First-principles data

formula  symmetry  case  theory  remark  result  expt.
beta-Si$_{3}$N$_{4}$  -  +2.4% uniaxial strain along [1-100]  PBE  without LO-TO splitting  highest optical phonon frequency at Γ 1016 cm-1  unstrained Si3N4 (beta, P63/m): highest zone-centre phonon = 1045 cm⁻¹ (ceramic, 300 K, micro-Raman)
trigonal LaAlO$_{3}$  P3m1  -  r2SCAN+rVV10  -  E$_{form}$ -3.08 eV per atom  La2Al2O6 (R-3c): formation enthalpy = -3588 kJ/mol (298 K)
Pb6Se3TeS2  P2  -  PBE  doubtful  harmonic average of the effective mass of holes over crystal directions 0.121 m_0  -
monoclinic Cd$_{6}$SeTe$_{5}$  Cm  -  r2SCAN  -  calculated min. direct gap 1.111 eV  -